As measured, BiI3 (R-3) has an ionisation energy of 6.3 eV (film, ultraviolet photoelectron spectroscopy).
Q: What does PBE0@PBE give for a sheet of rhombohedral BiI3 [R-3] (1 layer) (remark: doubtful: the k-points may have missed a band edge, or a crossing of bands)?
A: The E_vac − E_VBM is 7.4 eV.